DFT-PBEsol gives monoclinic NaCoZr2F11 (space group C2/m) (+2% [010] uniaxial strain) (remark: doubtful) a ΔE vs. the undeformed cell of 2.094 meV per atom.

EAM (force field) predicts that tetragonal FePtNi6 (space group P4/mmm) has an elastic stiffness constant C44 of 116.4 GPa, a Poisson's ratio from the Hill-averaged bulk and shear moduli of 0.331, a polycrystalline longitudinal sound velocity of 5.006 km s⁻¹, a shear sound speed (polycrystalline) of 2.519 km s⁻¹ and a ΘD (elastic) of 376.0 K.

SCAN gives wurtzite tin carbide (space group P63mc) a computed minimum direct energy gap of 1.032 eV.

AM05 predicts that a sheet of ZrSnSe4 has an E_form of -0.84 eV atom⁻¹.

DFT-PBEsol gives hexagonal TaCrN2 (space group P-6m2) an E_form of -0.88 eV atom⁻¹.

DFT-PBE gives hexagonal SrTl2 (space group P63/mmc) a computed band gap of 0.00 eV.

MACE-MPA-0 (machine-learned potential) predicts that monoclinic titanium orthosilicate (space group P2) ((001) biaxial strain, ε = +3.6%) has a ΔE vs. the undeformed cell of 6.429 meV per atom and a direction-averaged in-plane stress σip (positive for tension) of 2.081 GPa.

DFT (r2SCAN) predicts that cubic KTO ((111) biaxial strain, ε = +2.4%) (remark: doubtful) has a hole effective mass (harmonic mean over directions) of 1.527 mₑ.

DFT (LDA) gives monoclinic Sn2OF5 (space group C2/m) an electron effective mass m* of 0.49 mₑ.

DFT (r2SCAN) gives orthorhombic BaSi6N8 (space group Imm2) ([001], [010] shear strain component = +3.6%) a hole effective mass (harmonic mean over directions) of 1.698 mₑ, a ΔE vs. the undeformed cell of 4.072 meV per atom and a τ_shear of 3.045 GPa.

DFT-PBE predicts that rhombohedral KLiTaNbO6 (space group R3) has an electron effective mass m* of 0.99 mₑ.

HSE06@PBE gives HfO2 (space group Pca21) (-0.8% uniaxial strain along [010]) a computed minimum direct energy gap of 6.570 eV. Experimentally, unstrained HfO2 (phase not stated) has a smallest direct gap of 5.9 eV.

DFT-PBE gives NaSc2AuO4 (space group C2/m) an E_form of -2.50 eV atom⁻¹.

PET-MAD-S 1.6+D3(BJ) (machine-learned potential) predicts that trigonal SnSSe (space group P-3m1) ((0001) biaxial strain, ε = +1.5%) has a V/N of 24.8 Å³ per atom.

DFT-PBE predicts that TiMoN2 (space group P-3m1) (+3% uniaxial strain along [1-100], other dimensions held) has a computed band gap of 0.00 eV.

PBE+U predicts that Ca4Fe9O17 (space group C2) has an E_form of -2.15 eV atom⁻¹.

DFT-PBE predicts that MoWO5 (space group Amm2) has a calculated density of 6.338 g/cc, an average nearest-neighbor distance of 1.913 angstrom, a lattice parameter a of 3.808 angstrom, a b of 3.886 angstrom, a lattice constant c of 12.74 angstrom and a mean distance between the molybdenum site and the 6 closest atoms of 1.990 angstrom.

DFT (r2SCAN) predicts that CuPt-ordered Ga2AsSb (space group R3m) has a D(E) averaged from about 0.4 eV below to about 0.4 eV above EF of 0.035 states/eV per atom.

PBE0 gives InGaS3 (space group R3c) (+1.5% biaxial strain in the (0001) plane) a computed minimum direct energy gap of 2.000 eV. When unstrained InGaS3 (P61) is measured, the band gap is 2.73 eV (imaging spectroscopic ellipsometry).

MACE-MPA-0 (machine-learned potential) gives GePb3C3Sn (space group Pm) (-2% biaxial strain in the (100) plane) a V/N of 20.7 Å³ per atom.

DFT-PBEsol predicts that orthorhombic H2HgGeO4 (space group Pmc21) has an electron effective mass m* of 0.23 mₑ.

DFT-PBEsol predicts that orthorhombic K2LiVS4 (space group Fddd) ((001) biaxial strain, ε = +2%) has a V/N of 25.6 Å³ per atom.

PET-OMAD-S (machine-learned potential) gives rhombohedral Sn2Ge3Se3Te2 (space group R3m) a VRH shear modulus G of 19.79 GPa, a Hill-averaged Young's modulus of 50.91 GPa, a Poisson's ratio from the Hill-averaged bulk and shear moduli of 0.286, a polycrystalline longitudinal sound velocity of 3.265 km s⁻¹, a shear sound speed (polycrystalline) of 1.786 km s⁻¹ and a ΘD (elastic) of 201.8 K.

GLLB-SC gives BaSrHf2O6 (space group P4/mmm) (+2% uniaxial strain along [110], other dimensions held) an electron effective mass m* of 0.56 mₑ.